Ca2SeTe (R3m) by r²SCAN => ΔEf -1.81 eV/atom
InAl2N2As (P3m1), (11-20) surface, 3.5 Å film by GGA-PBEsol => average nearest-neighbor distance 1.943 angstrom, film thickness (nucleus to nucleus) 2.920 angstrom, shortest interatomic contact 1.797 angstrom
AgPS3 (C2/m) by HSE06@PBE => calculated bandgap energy 2.37 eV
Hg3CdSeTe3 (Pmm2), Cd_i^0, 32-atom cell by GGA-PBEsol => max. displacement of host atoms 3.067 angstrom
zinc-blende niobium nitride, (110)-oriented surface, 16.8 Å film by r²SCAN => surface energy γ 0.32 J/m²
B2 AlSc (Pm-3m) by AM05 => electronic DOS in a window of about ±0.4 eV centered on the Fermi energy 0.486 states/eV per atom
cubic spinel germanium nitride, Al_Ge (4-fold site), 1 in 12 by LDA (remark: doubtful: it includes the strain energy of another functional's geometry) => substitution energy E_sub -0.83 eV
PtMnS4 (P2/m) by rev-vdW-DF2 => average interlayer distance d 5.111 angstrom
Sn2Ge2SeS2Te (Pm) by HSE => calculated bandgap energy 0.74 eV
IrRu (P-6m2), (11-20)-oriented surface, 6.8 Å film by GGA-PBE => electronic DOS in a window of about ±0.2 eV centered on the Fermi energy 1.500 states/eV per atom
γ-indium monoselenide, ultrathin sheet, 2 layers by HSE => calculated bandgap energy 1.75 eV [measured: InSe (gamma, layered, R3m): optical gap 1.69 eV (few layers, 3 layers, 300 K, photoluminescence)]
α-MoB2 (P6/mmm) by r2SCAN+SOC => electronic DOS in a window of about ±0.2 eV centered on the Fermi energy 0.476 states/eV per atom, ⟨vF⟩ 6.667 10⁵ m/s